DFT results

| formula | space group | system | theory | remark | result | experiment |
|---|---|---|---|---|---|---|
| MgBeO2 | Cm | - | r2SCAN | - | hole mass (harmonic mean over directions) 1.192 m_e; shear modulus (Hill average) 61.73 GPa; Young's modulus (Hill average) 163.5 GPa; highest zone-centre vibration of the computed cell 844.9 cm⁻¹; energy of mixing from BeO and MgO in the P63mc structure 151.0 meV/atom; Poisson's ratio (Hill average) 0.325 | - |
| Sn₂Nb | I4/mcm | - | PBEsol | - | volume 21.9 Å³/atom | Sn2Nb (Fddd): volume = 22.19 Å³/atom (diffraction) |
| Mg₅CaAs₄ | P-3m1 | - | r2SCAN | - | lattice constant a 4.301 Å; lattice constant c 13.85 Å; density 3.452 g/cm³; mean distance to the nearest neighbour 2.694 Å | - |
| Zn₂SSe | P-4m2 | at a pressure of 1.5 GPa | MACE-MPA-0 (machine-learned potential) | - | volume 21.4 Å³/atom | - |
| Cu₂PtMg | P4/mmm | - | PET-OMat-S (machine-learned potential) | without LO-TO splitting | highest zone-center phonon frequency 300 cm-1 | - |
| Hf₃BC₃ | P4/mmm | - | r2SCAN | - | phonon-limited resistivity at 300 K 24.9 μΩ cm | - |
| PbSn₂Ta₉ | C2/m | -2.4% equibiaxial strain in (100) | PBEsol | - | longest distance from Pb to its first shell of neighbours 3.039 Å | - |
| GaNi₂Ta | P4/mmm | - | r2SCAN | - | calculated band gap 0.00 eV | - |
| Al₂In₄AsSb₅ | P3m1 | - | HSE06 | - | calculated band gap 0.30 eV | - |
| AlGaP₂ | Pmm2 | - | PBEsol | without LO-TO splitting | highest zone-center phonon frequency 448 cm-1 | - |
| WC-type molybdenum mononitride | - | [1-100], [11-20] shear strain component = +0.75% | HSE06 | - | calculated band gap 0.00 eV | unstrained MoN (phase not stated): band gap = 0 eV (a metal, no gap) |
| InRhRuTi | F-43m | - | PBEsol | - | mean Fermi velocity 3.370 10⁵ m/s | - |